Lattice constant c: theory against experiment

hexagonal GeO2
- calculated, PBE: 5.768 Å
- calculated, LDA: 5.626 Å
- calculated, r2SCAN: 5.676 Å
- calculated, HSE06: 5.699 Å
- calculated, PBEsol: 5.691 Å
- measured: 5.684 Å (trigonal, C8 type)
- measured: 5.652 Å (α-quartz type, 299 K)
- measured: 5.648 Å (quartz type)

BaSnF6 (R-3)
- calculated, r2SCAN: 7.381 Å
- calculated, PBE: 7.525 Å
- measured: 7.418 Å (KOsF6 type)

NaRhF6 (R-3)
- calculated, r2SCAN: 14.66 Å
- measured: 14.62 Å (powder XRD)

HoPd2Si2 (I4/mmm)
- calculated, PBEsol: 9.933 Å
- measured: 10.022 Å (diffraction)

BeI2 (I41/acd)
- calculated, vdW-DF-cx: 21.41 Å
- calculated, MS2: 21.03 Å
- calculated, r2SCAN: 21.23 Å
- calculated, PBEsol: 21.02 Å
- calculated, LDA: 21.13 Å
- measured: 21.325 Å (diffraction)

O3-type NaCrS2 (R-3m)
- calculated, PBE: 19.45 Å
- calculated, r2SCAN: 19.28 Å
- calculated, PBEsol: 19.24 Å
- measured: 19.5 Å (caswellsilverite)

YbCoIn5 (P4/mmm)
- calculated, PBEsol: 7.391 Å
- calculated, r2SCAN: 7.434 Å
- measured: 7.433 Å (diffraction)

CaFe2P2 (I4/mmm)
- calculated, r2SCAN: 9.95 Å
- calculated, PBEsol: 9.642 Å
- calculated, PBE: 9.925 Å
- measured: 9.985 Å (diffraction)

MnRhGe (P-62m)
- calculated, PBEsol: 3.538 Å
- measured: 3.56 Å (C22 type)

Be2Mn (P63/mmc)
- calculated, PBEsol: 6.695 Å
- measured: 6.924 Å (hexagonal)
- measured: 6.909 Å (MgZn2 type)

Y2LiSi2 (P4/mbm)
- calculated, r2SCAN: 4.205 Å
- measured: 4.144 Å

φ-Mn3Al10
- calculated, PBEsol: 7.723 Å
- calculated, r2SCAN: 7.838 Å
- measured: 7.898 Å

GdCo9Si4 (I4/mcm)
- calculated, PBE+U: 11.45 Å
- measured: 11.486 Å (polycrystal, 295 K, powder X-ray diffraction)
- measured: 11.498 Å (polycrystal, powder X-ray diffraction)

TiAu2 (I4/mmm)
- calculated, PBE0: 8.662 Å
- calculated, LDA: 8.372 Å
- calculated, HSE06: 8.662 Å
- calculated, r2SCAN: 8.584 Å
- calculated, PBEsol: 8.458 Å
- measured: 8.514 Å (C11b)
- measured: 8.538 Å

Zr6CI12 (R-3)
- calculated, r2SCAN: 10.33 Å
- calculated, HSE06: 10.55 Å
- measured: 10.007 Å (hexagonal axes)

CuAlCl4 (P-42c)
- calculated, PBEsol: 9.876 Å
- calculated, r2SCAN: 10.02 Å
- measured: 10.113 Å (single crystal, single-crystal X-ray diffraction)
- measured: 10.096 Å (single crystal, single-crystal X-ray diffraction)